Calculated properties

HSE06+D3(BJ) predicts that Sr2H4SeS3 (Cm, monoclinic) (-3% strain applied along the [001] axis) (remark: without LO-TO splitting) has a highest zone-center phonon frequency of 2716 cm-1. vdW-DF2 gives Au2Cu2InSn (I4mm, tetragonal) a formation energy of -0.1 eV/atom. HSE06+D3 gives Hf2PtS6 (P-3m1, trigonal) (-1% strain applied along the [11-20] axis) a calculated smallest direct gap of 2.273 eV, an energy relative to the unstrained cell of 1.105 meV/atom and a uniaxial stress, positive in tension of -1.583 GPa. DFT-r2SCAN predicts that vanadium monoboride (Pnma, orthorhombic) has an electron-phonon coupling constant λ of 0.166 and an electrons' mean free path at 300 K of 15.86 nm. PET-OMAD-S (machine-learned potential) gives alpha-tin monosulfide (Pnma, orthorhombic) (at 4.5 gigapascals) a volume of 21 Å³/atom. Measurements on SnS (Pnma) at ambient pressure find a volume of 24.19 Å³/atom (diffraction). rev-vdW-DF2 gives bismuth sulfobromide (P63mc, hexagonal) a calculated smallest direct gap of 1.689 eV. Measurements on BiSBr (Pnma) find a smallest direct gap of 2.25 eV (nanostructure, optical absorption). DFT-HSE06 predicts that Ba5SrS2Se4 (C2/m, monoclinic) has a calculated smallest direct gap of 3.042 eV. DFT-PBEsol gives CuTe (P42/mnm) a density of states within about 0.2 eV of the Fermi level of 0.751 states/eV per atom. PET-OMAD-S (machine-learned potential) gives B27 titanium monosilicide a bulk modulus of 145 GPa. DFT-r2SCAN predicts that WV3N4 (Cmm2) has a density of states within about 0.2 eV of the Fermi level of 0.324 states/eV per atom. DFT-r2SCAN predicts that delafossite PtCoO2 (remark: without LO-TO splitting) has a highest zone-center phonon frequency of 732 cm-1. In experiments on PtCoO2 (R-3m), the highest zone-centre phonon is 728 cm⁻¹ (delafossite, A1g, highest of Raman-active modes only, Raman scattering). mBEEF gives L12 Pt3Sn (Pm-3m, cubic) a density of states within about 0.2 eV of the Fermi level of 0.296 states/eV per atom and a mean Fermi velocity of 3.363 10⁵ m/s.